First-principles data

## CoGeS (P2_1/c, No. 14)
HSE06 hybrid DFT results
calculated minimum direct band gap: 0.77 eV

## lanthanum tungsten nitride (LaWN3) (R3c, No. 161)
HSE06+D3 results
calculated minimum direct band gap: 2.17 eV
volumetric mass density: 9.74 g/cm3
energy relative to competing phases: -97 meV per atom
measured: smallest direct gap = 2.2 eV (powder)

## smirnite (Bi2O2(TeO3))
HSE06+D3 results
calculated minimum direct band gap: 3.16 eV
calculated band gap including spin-orbit coupling: 3.08 eV
volumetric mass density: 8.13 g/cm3
energy relative to competing phases: -23 meV per atom
measured: band gap = 3.21 eV, density = 7.78 g/cm³ (smirnite, specific gravity)

## Li3Ca2SbO6 (C2/m, No. 12)
r2SCAN0 results
calculated minimum direct band gap: 6.39 eV
volumetric mass density: 3.86 g/cm3
energy relative to competing phases: 29 meV per atom

## cesium copper sulfide (CsCuS3) (C2/c, No. 15)
HSE06 hybrid DFT results
calculated minimum direct band gap: 2.09 eV

## orthorhombic ZnSb (Pbca)
HSE06 hybrid DFT results
calculated minimum direct band gap: 0.94 eV

## Fe2P3O10 (P21/m)
r2SCAN+U results
calculated minimum direct band gap: 0.49 eV

## copper tantalum sulfide (CuTaS3) (Pnma, No. 62)
HSE06+D3 results
calculated minimum direct band gap: 1.16 eV
volumetric mass density: 6.05 g/cm3
energy relative to competing phases: 18 meV per atom
measured: optical gap = 1.0 eV (roughly, at an unstated temperature, by diffuse reflectance, on a powder)

## lanthanum gold oxide (LaAuO2) (P6_3/mmc, No. 194)
HSE06 hybrid DFT results
calculated minimum direct band gap: 3.87 eV
calculated band gap including spin-orbit coupling: 3.49 eV
volumetric mass density: 7.90 g/cm3
energy relative to competing phases: 25 meV per atom

## ErAgO2 (R-3m)
HSE06 hybrid DFT results
remark: 4f levels left out
calculated minimum direct band gap: 4.36 eV

## lead zirconium oxide (PbZrO4) (P2/c, No. 13)
HSE06 hybrid DFT results
calculated minimum direct band gap: 3.45 eV
calculated band gap including spin-orbit coupling: 3.31 eV

## BaY2Si2O7F2 (P-1, No. 2)
HSE06 hybrid DFT results
calculated minimum direct band gap: 6.93 eV

## sodalite-type Sr4Al6O12Se
HSE06 hybrid DFT results
calculated minimum direct band gap: 4.14 eV
calculated band gap including spin-orbit coupling: 4.05 eV

## Ag2CdSnTe4 (I-42m)
HSEsol results
calculated minimum direct band gap: 0.57 eV
calculated band gap including spin-orbit coupling: 0.32 eV
volumetric mass density: 6.08 g/cm3
energy relative to competing phases: -6 meV per atom

## cesium yttrium fluoride (Cs3YF6) (I4/mmm, No. 139)
r2SCAN0 results
calculated minimum direct band gap: 8.52 eV
volumetric mass density: 3.97 g/cm3
energy relative to competing phases: 81 meV per atom

## Y6WO12 (R-3)
HSE06 hybrid DFT results
calculated minimum direct band gap: 4.63 eV